| crystal | space group | case | method | remark | result | lab value |
|---|---|---|---|---|---|---|
| AlB2P2As | I-4m2 | - | PBEsol+D3(BJ)+SOC | - | directionally averaged hole effective mass (harmonic mean) 0.282 m0 | - |
| Co2CuAl5 | Pm | - | r²SCAN | - | formation enthalpy -0.22 eV per atom | - |
| wurtzite ZnS | P63mc | - | r²SCAN | - | volume per atom 19.6 Å³/atom | volume 19.81 Å³/atom (diffraction) |
| YSc2InP | P4/mmm | - | rev-vdW-DF2 | - | density of states within about 0.4 eV of the Fermi energy 0.513 states/eV per atom | - |
| TlSbS3 | Cmc21 | - | PET-OMat-S+D3(BJ) (machine-learned potential) | - | volume per atom 23.9 Å³/atom | - |
| ordered Cd0.6Hg0.4S0.8Te0.2 | Imm2 | at 4 gigapascals | PET-MAD-S 1.6 (machine-learned potential) | - | volume per atom 25.7 Å³/atom | - |
| ordered AlTe0.25S0.75 | Cm | - | HSE06+D3(BJ) | - | GH 18.88 GPa; VRH Young's modulus 47.90 GPa; highest Γ-point phonon frequency of the simulation cell 496.5 cm⁻¹; mixing enthalpy with respect to P-3m1 AlTe and P-3m1 AlS 45.78 meV/atom; ν_VRH 0.269 | - |
| Nb2CrRu | Fm-3m | - | r²SCAN | - | density of states within about 0.2 eV of the Fermi energy 0.404 states/eV per atom; GH 97.36 GPa; VRH Young's modulus 257.3 GPa; C11 451.3 GPa; C12 134.5 GPa; C44 69.52 GPa | - |
| NbSe2Br2 | P-1 | - | HSE06+D3(BJ) | - | volume per atom 24.5 Å³/atom | volume 26.08 Å³/atom (diffraction) |
| LuYBi2 | C2/m | - | HSE | - | volume per atom 30.7 Å³/atom | - |
| 2H-SiC | P63mc | -3% uniaxial strain along [0001] | HSE | - | calculated min. direct gap 4.887 eV | unstrained SiC (3C, F-43m): smallest direct gap 6.0 eV (298 K) |
| Y2TiIn2 | Immm | - | HSEsol | - | net magnetization 0.44 μ_B/atom | - |
| CoSbS (cobalt antimony sulfide) | P213 | - | HSE | - | calculated min. direct gap 1.577 eV | CoSbS (Pbca): band gap 0.62 eV (single crystal, 10 K, absorption edge in optical conductivity) |
| Mg3ZnCd | Imm2 | at 0.5 GPa | LAK | - | density of states within about 0.2 eV of the Fermi energy 0.269 states/eV per atom | - |
| InAlTe3 | C2/m | - | HSE06+D3(BJ) | - | calculated band-gap energy 0.47 eV | - |
| Ga3AlP2As2 | R3m | - | GFN1-xTB (tight binding) | - | volume per atom 22.7 Å³/atom | - |
| RuGe2 | C2/m | at 10 gigapascals | PET-OMAD-S (machine-learned potential) | without LO-TO splitting | ω_max(Γ) 365 cm⁻¹ | - |
| LiCa4Ga3N6 | Im-3m | - | SCAN | - | calculated band-gap energy 1.04 eV | - |
| CaZnGe | P63mc | at 0.5 gigapascals | GGA-PBEsol | - | density of states within about 0.2 eV of the Fermi energy 0.096 states/eV per atom | - |
| MgZn4S5 | R3m | - | GGA-PBEsol | without LO-TO splitting | ω_max(Γ) 396 cm⁻¹ | - |
| PtZn2Ga | P4/mmm | - | PET-MAD-S 1.6 (machine-learned potential) | - | volume per atom 14.7 Å³/atom | - |
| SnZnSe2 | R3m | - | vdW-DF2 | - | lowest optical-branch frequency at the BZ center (negative for an imaginary mode) 28.73 cm⁻¹ | - |
| ordered Mg0.5Zn0.5O | R3m | ε = -4.5% along [11-20], all other strain components zero | HSE | - | calculated min. direct gap 3.421 eV | Mg0.5Zn0.5O (alloy, P63mc): band gap 4.5 eV (film) |
| RuPt | P4/mmm | sheared by +1.8% between the [100] and [001] axes | HSE | without LO-TO splitting | ω_max(Γ) 210 cm⁻¹ | - |